Computed values

In the lab, GeTe (R3m) shows an optical gap of 0.5 eV. We ran r2SCAN+rVV10 on α-GeTe (spin-paired calculation) and found that its calculated band gap is 0.51 eV. When Y6WO12 (space group R-3, #148) is calculated with hybrid DFT (HSE06), the calculated band gap is 4.53 eV. When InAlTe2 (space group I4/mcm, #140) is calculated with hybrid DFT (HSE06), the calculated band gap is 0.20 eV. When SnPOF7 (space group Pbca, #61) is calculated with r2SCAN+rVV10, the calculated band gap is 5.55 eV. We ran G0W0 from HSE06 with spin-orbit coupling on pyrite-type ZnSe2 (space group Pa-3, #205) (start: HSE06) and found that its calculated band gap is 1.92 eV. When CuC3N7H2 (space group P21/c, #14) is calculated with hybrid DFT (HSE06), the calculated band gap is 3.64 eV. We ran hybrid DFT (HSE06) on La2Mn6Rh7SbO24 (space group P-1, #2) and found that its calculated band gap is 0.56 eV. Measurements on SrSnO3 (Pnma) find a band gap of 4.1 eV. When SrSnO3 (space group Cmcm, #63) is calculated with hybrid DFT (HSE06), the calculated band gap is 3.46 eV. When Na2Te2O7 (space group Imma) is calculated with DD-r2SCANH with spin-orbit coupling, the calculated band gap is 4.18 eV. We ran r2SCAN+rVV10 on Sc3Se (space group Pnma, #62) and found that its calculated band gap is 0.00 eV. We ran HSE06+D3 on Ag2GaAlSe4 (space group I-4) and found that its calculated band gap is 1.98 eV. When Si2ON2 (space group Cmc21) is calculated with hybrid DFT (HSE06), the calculated band gap is 6.68 eV. Experimentally, Y1.5In0.5O3 (alloy, Ia-3) has a band gap of 4.7 eV (film, UV-vis transmission). When Y3InO6 (space group R-3, #148) is calculated with r2SCANh, the calculated band gap is 5.08 eV. We ran hybrid DFT (HSE06) on K2MgSiO4 (space group Pca21, #29) and found that its calculated band gap is 5.81 eV. We ran hybrid DFT (HSE06) on Pb4Sn11WTe16 (space group I4/mmm, #139) and found that its calculated band gap is 0.00 eV. When Hg3ZnTe4 (space group I-42m, #121) is calculated with HSEsol, the calculated band gap is 0.43 eV. When NiRh3 (space group I4/mmm, #139) is calculated with DFT (PBEsol), the calculated band gap is 0.00 eV. We ran DD-RSH-CAM with spin-orbit coupling on Pb6GeO8 (space group P63mc) and found that its calculated band gap is 4.07 eV. We ran hybrid DFT (HSE06) on Sillén-type BaBiO2Br (space group Cmcm, #63) and found that its calculated band gap is 4.25 eV. We ran hybrid DFT (HSE06) on KNaTiO3 (space group Cmcm, #63) and found that its calculated band gap is 5.41 eV. We ran DFT (r2SCAN) on BeB2C2 (space group Pmmn) and found that its calculated band gap is 0.42 eV. When CsInI2 (space group P21/c, #14) is calculated with hybrid DFT (HSE06), the calculated band gap is 2.43 eV. When BiSbTe2S (space group R3m) is calculated with hybrid DFT (HSE06) (remark: without spin-orbit coupling), the calculated band gap is 0.64 eV. Experiment gives Sm2Te3 (Pnma) a band gap of 0.7 eV. When Sm2Te3 (space group Pnma, #62) is calculated with hybrid DFT (HSE06) (remark: 4f levels left out), the calculated band gap is 0.45 eV. When Fe4Al2C (space group I41/amd, #141) is calculated with DFT (r2SCAN), the calculated band gap is 0.00 eV. When Y4CuTe3 (space group Cmcm, #63) is calculated with hybrid DFT (HSE06), the calculated band gap is 0.00 eV. When RuSi26C27 (space group F-43m, #216) is calculated with hybrid DFT (HSE06), the calculated band gap is 1.20 eV. We ran r2SCANh on Sc10Se19 (space group P42/n) and found that its calculated band gap is 0.52 eV. When orthorhombic ZnSiN2 is calculated with G0W0 with spin-orbit coupling, the calculated band gap is 5.23 eV. When In3SbTe2 (space group Immm, #71) is calculated with hybrid DFT (HSE06), the calculated band gap is 0.00 eV. When CuCd16Zn16Te32 (space group I-4m2, #119) (spin-paired calculation) is calculated with r2SCAN+rVV10, the calculated band gap is 0.00 eV. We ran hybrid DFT (HSE06) on Mg2HgS3 (space group Cmc21, #36) and found that its calculated band gap is 3.03 eV.